* PdSeS (Pca21), -0.8% biaxial strain in the (001) plane: r2SCAN+rVV10 (remark: doubtful: the gap is so narrow that the bands may be crossed or inverted) calculated smallest direct gap 0.725 eV [experimental value: unstrained PdSeS (alloy, Pbca): band gap 0.65 eV]
* Al2NP (Amm2): PET-OMat-S+D3(BJ) (machine-learned potential) (remark: doubtful: it relaxed to a cell whose proportions differ from the given one's by over 8%) formation energy -0.3 eV per atom